MnCoGe in Ima2, #46 by r2SCAN → V/N 12.9 Å3/atom
AgSeO3 in Pnma by r2SCAN → formation enthalpy -0.56 eV per atom
Bi$_2$SnTe$_4$ in R$\bar{3}$m, #166 by r2SCAN+rVV10 → net spin moment 0.00 Bohr magnetons per atom
SrAgP in P$\bar{6}$2m, #189 by r2SCAN → formation enthalpy -0.82 eV per atom
AlOCl in Pmmn, #59 by r2SCAN+D4 → mass density 2.93 g/cc, E$_{compound}$ − E$_{competing}$ phases 6 meV atom⁻¹; vs experimental value: density 2.6 g/cm³ (powder, X-ray density, X-ray diffraction)
monoclinic Cu$_2$SnS$_3$ by r2SCAN → mass density 4.74 g/cc, E$_{compound}$ − E$_{competing}$ phases 17 meV atom⁻¹, E$_{coh}$ 3.74 eV per atom, DOS at E$_F$ 0.01 per eV per atom; vs experimental value: density 4.708 g/cm³ (monoclinic, single crystal, X-ray density)
NaAuS$_2$ in P$\bar{4}$2$_1$m, #113 by r2SCAN → net spin moment 0.00 Bohr magnetons per atom
TiRh in Cmmm, #65 by r2SCAN → formation enthalpy -0.82 eV per atom; vs experimental value: TiRh (phase not stated): formation enthalpy -143 kJ/mol, or -0.741 eV/atom (calorimetry at 1400 K, high-temperature mixing calorimetry)
LuCu3S4 in R3m by r2SCAN → net spin moment 0.00 Bohr magnetons per atom
Cs$_2$K$_3$AgAs$_2$ in R$\bar{3}$m, #166 by r2SCAN → r2SCAN high-frequency relative permittivity 5.88
Na$_4$SnO$_4$ in P$\bar{1}$, #2 by PBE → V/N 15.3 Å3/atom; vs experimental value: volume 15.05 Å³/atom (293 K, diffraction)
CuFe$_2$O$_2$F$_4$ in P2$_1$/c, #14 by r2SCAN+rVV10 → maximum altermagnetic splitting ΔE$_{max}$ 0.25 eV, average AM spin splitting 0.036 eV, stabilization energy of the best altermagnetic state over the best non-altermagnetic state 15.6 meV per magnetic atom